Calculated properties

trigonal Mg₂Br₃I [P3m1, no. 156] (P = 2 GPa) was studied in PET-OMat-S+D3(BJ) (machine-learned potential), where its atomic volume equals 26.0 Å³ per atom.
monoclinic Au₁₀InBi [C2, no. 5] ((100) biaxial strain, ε = -1%) was studied in PET-OMat-S (machine-learned potential), where its atomic volume equals 19.2 Å³ per atom.
orthorhombic CdZn₃O₄ [Amm2, no. 38] was studied in PBEsol, where its atomic volume equals 13.5 Å³ per atom.
Within PBEsol, La3AlC [Pm-3m] is found to have an atomic volume of 27.1 Å³ per atom.
Within MACE-MPA-0 (machine-learned potential), 3C-SiC [F-43m] (-1% uniaxial strain along [001]) is found to have an atomic volume of 10.5 Å³ per atom. In experiments on unstrained SiC (F-43m), the volume is 10.35 Å³/atom (diffraction).
Within PBE+D3(BJ), trigonal VSn₃S₄Se₄ [P3̄m1, no. 164] (uniaxial strain ∥ [11̄00]: -1%) is found to have an atomic volume of 22.3 Å³ per atom.
cubic AlN [F4̄3m, no. 216] was studied in PBEsol, where its atomic volume equals 10.5 Å³ per atom. As measured, AlN (P63mc) has a volume of 10.43 Å³/atom (diffraction).
trigonal YGdO₃ [P3m1, no. 156] (uniaxial strain ∥ [11̄00]: -2%) was studied in PET-OMat-S+D3(BJ) (machine-learned potential), where its atomic volume equals 13.8 Å³ per atom.
Within PET-OMat-S (machine-learned potential), Ru4HfTaSi4 [P4/mmm] is found to have an atomic volume of 15.3 Å³ per atom.
Nb2CSb MAX phase [P63/mmc] was studied in r2SCAN, where its atomic volume equals 16.0 Å³ per atom.
cubic SnGe [F4̄3m, no. 216] ((110) biaxial strain, ε = -1.5%) was studied in PBE, where its atomic volume equals 29.5 Å³ per atom.
Within SevenNet-l3i5 (machine-learned potential), chalcopyrite ZnGeAs₂ is found to have an atomic volume of 23.6 Å³ per atom. As measured, it has a volume of 22.40 Å³/atom (diffraction).
Within PBEsol, rhombohedral Sr₃V₂O₈ [R3̄m, no. 166] (uniaxial strain ∥ [0001]: -1.2%) is found to have an atomic volume of 13.8 Å³ per atom. Experimentally, unstrained Sr3V2O8 (R-3m) has a volume of 14.10 Å³/atom (diffraction).
tetragonal GeTiO₃ [P4mm, no. 99] was studied in MS2, where its atomic volume equals 12.2 Å³ per atom.
Within r²SCAN+rVV10, orthorhombic Pb₃SO₆ [Cmcm, no. 63] is found to have an atomic volume of 17.5 Å³ per atom. When Pb3SO6 (P21/m) is measured, the volume is 16.23 Å³/atom (diffraction).
Within r²SCAN+D3(BJ), trigonal TaGe₂Sb [P3m1, no. 156] is found to have an atomic volume of 24.3 Å³ per atom.
Within PET-OMAD-S (machine-learned potential), Nb2CN [P4/mmm] (+0.5% biaxial strain in the (001) plane) is found to have an atomic volume of 10.8 Å³ per atom.
Within Tersoff (force field), GeSi7 [Cmm2] (at 1.5 GPa) is found to have an atomic volume of 21.2 Å³ per atom.
Within r2SCAN, rhombohedral Ge₃Si₇ [R3m, no. 160] is found to have an atomic volume of 20.8 Å³ per atom.
ZnCl2 [Pna21] (-1.6% uniaxial strain along [010]) was studied in PET-OMAD-S (machine-learned potential), where its atomic volume equals 25.4 Å³ per atom. In the lab, unstrained ZnCl2 (P21/c) shows a volume of 25.33 Å³/atom (diffraction).
Within rev-vdW-DF2, trigonal HfSiCSn [P3m1, no. 156] is found to have an atomic volume of 17.7 Å³ per atom.
Within PBEsol, WMoO6 [P4mm] (+1% biaxial strain in the (001) plane) is found to have an atomic volume of 14.1 Å³ per atom.
trigonal SbGa₃Al₂N₆ [P3m1, no. 156] was studied in PET-OMAD-S (machine-learned potential), where its atomic volume equals 12.0 Å³ per atom.
fcc Ca [Fm-3m] was studied in PET-MAD-S 1.6 (machine-learned potential), where its atomic volume equals 43.1 Å³ per atom. As measured, it has a volume of 43.93 Å³/atom (298 K, diffraction).
Within PBEsol, monoclinic InGaPSb [Cm, no. 8] is found to have an atomic volume of 26.8 Å³ per atom.
monoclinic MgZn₂O₃ [Cm, no. 8] ((100) biaxial strain, ε = +3.6%) was studied in PBEsol, where its atomic volume equals 12.2 Å³ per atom.
Within SevenNet-0 (machine-learned potential), gahnite (ZnAl₂O₄) ((001) biaxial strain, ε = -2.4%) is found to have an atomic volume of 9.6 Å³ per atom. When unstrained ZnAl2O4 (Fd-3m) is measured, the volume is 9.46 Å³/atom (diffraction).
Within PBEsol, rhombohedral TiAl₃O₆ [R3, no. 146] is found to have an atomic volume of 9.1 Å³ per atom.
perovskite KMgF3 [Pm-3m] was studied in PBE, where its atomic volume equals 13.6 Å³ per atom. In the lab, it shows a volume of 12.70 Å³/atom (diffraction).
Within RPBE, stishovite (SiO₂) [P4₂/mnm, no. 136] is found to have an atomic volume of 8.2 Å³ per atom. Experimentally, it has a volume of 7.77 Å³/atom (diffraction).
Within PBE, orthorhombic PtNiSi₂ [Pmc2₁, no. 26] ((001) biaxial strain, ε = -1.5%) is found to have an atomic volume of 13.5 Å³ per atom.
Sn3Ge3Si2 [P3m1] (at 6 GPa) was studied in PBE, where its atomic volume equals 24.7 Å³ per atom.